{"compound": "hexagonal Na3Sb", "space_group": "P63/mmc", "system": "+0.8% biaxial strain in the (0001) plane", "method": "RPBE", "volume [Å3/atom]": 32, "experimental value": "unstrained Na3Sb (P63/mmc): volume 29.48 Å³/atom (diffraction)"}